According to r²SCAN+rVV10, the (110) surface of Ag2Al2Te3Se [C2] has a semi-local DFT electron affinity (EA) of 3.86 eV and an E$_{vac}$ − E$_{VBM}$ (semilocal DFT) of 5.49 eV. At the r²SCAN+rVV10 level, a cubic perovskite ZrBaO$_{3}$(100) slab (remark: from the mean of two faces 1.6 eV apart) shows an E$_{vac}$ − E$_{VBM}$ (semilocal DFT) of 4.86 eV and a semi-local DFT electron affinity (EA) of 1.13 eV. According to r²SCAN, PbGeS$_{3}$ [P2$_{1}$/c] has a r2SCAN high-frequency relative permittivity of 6.79. At the PBEsol level, a La$_{5}$Ge$_{3}$(11$\bar{2}$2) slab [P6$_{3}$/mcm] shows a surface energy per unit area of 0.88 J/m2. At the r²SCAN level, Ti4AlN2 [Cmcm] shows a volumetric mass density of 4.67 g/cm³, a formation energy ΔE$_{cp}$ relative to the most competing phases of 73 meV/atom, a cohesive energy per atom of 5.85 eV/atom and a N(E$_{F}$) of 0.46 per eV per atom. According to HSE06, VRbN$_{2}$ [I$\bar{4}$2d] has a theoretical smallest valence-to-conduction band separation at the same k-point of 1.54 eV. According to HSE06+D3, Al$_{2}$InAg$_{3}$Te$_{6}$ [I$\bar{4}$] (element: Ag) has a mean binding energy E$_{b}$ of the Ag atoms of 0.89 eV, a volume expansion on Ag insertion, relative to the empty host of 38.8 %, an energy above the convex hull of competing phases for the host emptied of all silver of 204 meV/atom and a theoretical E$_{g}$ (Ag fully extracted) of 0.00 eV. According to r²SCAN, C1b PtMnSb has an atomic volume of 20.0 Å3/atom. As measured, it has a volume of 19.96 Å³/atom (diffraction). At the r²SCAN level, Cd$_{2}$Ti$_{4}$O [C2/m] shows an atomic volume of 16.1 Å3/atom. At the r²SCAN level, RuMn$_{4}$Si$_{3}$ [P$\bar{3}$1m] shows a G of 84 GPa and a Young's modulus (Y) of 214 GPa. According to r²SCAN, a MoNb$_{3}$(113) slab [P4/mmm] has an E$_{vac}$ − E$_{F}$ of 3.79 eV. According to LDA, a B2 RhY(211) slab [Pm$\bar{3}$m] has an E$_{vac}$ − E$_{F}$ of 3.46 eV. At the r²SCANh level, Cd$_{8}$Mg$_{8}$O$_{15}$S [P1] shows a magnetic moment per atom of 0.00 Bohr magnetons per atom. According to r²SCAN, Au$_{3}$RhZr$_{2}$ [P4mm] has an atomic volume of 18.1 Å3/atom. According to r²SCAN, LaCN$_{2}$F [Cmcm] has an ion-clamped dielectric constant of 4.04, a lowest optical phonon frequency at Γ of 95 cm^-1 and an ω$_{max}$(Γ) with LO–TO splitting of 2214 cm^-1. According to r²SCAN, the (151) surface of HoTlIn [Cmmm] (remark: perhaps lowered by a distortion) has a surface energy per unit area of 0.88 J/m2.